We ran DFT-PBE on GaVCo2 [Fm-3m, cubic] and found that its largest atomic moment is 0.95 μB, its magnetisation is 0.49 T, its size of the spin polarisation at Fermi level is 99 % and its lead of parallel spins over the best other order is 76 meV per magnetic atom. Measurements on it find a saturation moment per atom of 0.4825 μB (L2_1 cubic full Heusler, 0 K, vibrating sample magnetometry).